Calculated properties

## Ti8Ca7BaO24 in I-4m2
HSE06 results
computed Eg^SOC: 3.75 eV
crystal density: 4.34 g/cc
energy relative to competing phases: 27 meV/atom

## Nb2SrO6 in Pnma
r2SCAN results
volume per atom: 13.2 Å^3/atom
experiment: Nb2SrO6 (P21/c): volume = 13.18 Å³/atom (diffraction)